First-principles data

r²SCAN predicts that O₅Sc₂Se₂Ti₂ (I4/mmm) has a cell volume per atom of 15.5 Å^3/atom.
r²SCAN+rVV10 gives Ag₇In₇MnSe₄Te₁₂Zn (P1) a cell volume per atom of 31.4 Å^3/atom.
r²SCAN predicts that Ce4NiSb4 (P63/mmc) has a cell volume per atom of 30.2 Å^3/atom.
HSE06 gives orthorhombic kappa-gallium sesquioxide a cell volume per atom of 10.2 Å^3/atom. Experimentally, Ga2O3 (C2/m) has a volume of 10.44 Å³/atom (273 K, diffraction).
r²SCAN gives K₂Mo₂O₇ (dipotassium dimolybdate) (P-1) a cell volume per atom of 16.0 Å^3/atom. When it is measured, the volume is 15.79 Å³/atom (diffraction).
HSEsol gives Al₃₁As₁₆Sb₁₅Sn₂ (P1) a cell volume per atom of 25.6 Å^3/atom.
r²SCAN predicts that Hf3Zr2Nb3N8 (Im-3m) has a cell volume per atom of 11.4 Å^3/atom.
r²SCAN+rVV10 predicts that Ag₂CdS₆Se₂Sn₃ (R-3m) has a cell volume per atom of 23.1 Å^3/atom.
HSE06+D3 gives AgRbTe (P4/nmm) a cell volume per atom of 30.3 Å^3/atom.
HSE06 gives Ge₂O₅Zn (Cmcm) a cell volume per atom of 10.7 Å^3/atom.
r²SCAN predicts that Ni₄RuY (Cmmm) has a cell volume per atom of 14.1 Å^3/atom.
r²SCAN predicts that C₈ErMo₁₅ (Cm) has a cell volume per atom of 12.7 Å^3/atom.